With PBE, we obtain for ordered HgTe0.5Se0.5 in Fmmm, no. 69 an enthalpy of formation of 0.1 eV/atom.
With r2SCAN+rVV10, we obtain for demicheleite-(Br) (bismuth sulfobromide) (+3.6% [010] uniaxial strain) a conduction-band effective mass of 0.43 m₀.
With MACE-MPA-0 (machine-learned potential), we obtain for Ta3SbSe10 in P4mm an average volume per atom of 44 Å³ per atom.
With GW (G0W0 from PBE), we obtain for MgZnO2 in P4/mmm (+1% uniaxial strain along [100]) a calculated electronic band gap of 3.6 eV. As measured, MgZnO2 (alloy, P63mc) has a band gap of 4.5 eV (film).
Calculations on Cd3Se2Te in P3m1, no. 156 (shear strain of +2.4% between the [1-100] and [11-20] directions) with PET-MAD-S 1.6 (machine-learned potential) yield a strain energy E_s of 0.844 meV/atom and a tangential stress of 0.386 GPa.
With GW (G0W0 from LDA), we obtain for InGaAlP3 in P3m1 (+3.6% shear strain between [1-100] and [0001]) a calculated electronic band gap of 1.6 eV.
With GW (G0W0 from PBE), we obtain for Ga3AlO6 in R3 a calculated smallest direct gap of 5.543 eV. Measurements on Al0.5Ga1.5O3 (alloy, monoclinic beta, C2/m) find a band gap of 5.15 eV (film, XPS energy loss onset).
With LDA, we obtain for Ga3Al3AsP5 in P1, no. 1 (under 0.5 GPa pressure) (remark: doubtful) a conduction-band effective mass of 0.42 m₀.
With optB88-vdW, we obtain for Lu4Ti3O12 in R-3, no. 148 (biaxially strained by -1% in the (0001) plane) a calculated electronic band gap of 2.9 eV.
With r2SCAN+rVV10, we obtain for TiMoCoAl in Pmmm (-3% biaxial strain in the (010) plane) an average volume per atom of 13 Å³ per atom.
Calculations on SrAl2PbO6 in P4/mmm, no. 123 (under 1.5 GPa pressure) with r²SCAN yield a cell length a of 3.777 Å, a lattice parameter c of 7.456 Å, a ρ_calc of 6.944 g cm⁻³, a mean distance to the closest neighbouring atom of 2.028 Å, a minimum first-shell distance around Pb of 2.599 Å and a d_max from Pb to its first coordination shell of 2.671 Å.
Calculations on In5GaTe2Se4 in P3m1, no. 156 (biaxially strained by +1.2% in the (0001) plane) with PBE+D3(BJ) yield a perpendicular strain ε_⊥ along the (0001) normal of -0.962 %.
With optB86b-vdW, we obtain for ordered Hf0.75Zr0.25S1.5Se0.5 in Pm, no. 6 (biaxially strained by +1.5% in the (001) plane) a conduction-band effective mass of 0.54 m₀.
Calculations on a 2D sheet of ordered Zn0.5Hg0.5Br2 (strained +1.2% along both in-plane axes) with LDA yield a calculated electronic band gap of 1.9 eV.
Calculations on zinc-blende AlAs in F-43m (-1.5% biaxial strain in the (001) plane) with PBE0@PBE yield a calculated smallest direct gap of 3.283 eV. In experiments on unstrained AlAs (zincblende, F-43m), the smallest direct gap is 3.03 eV (300 K, excitonic gap, photoluminescence).
With PBEsol, we obtain for HfZr2O6 in I4/mmm a calculated smallest direct gap of 3.612 eV.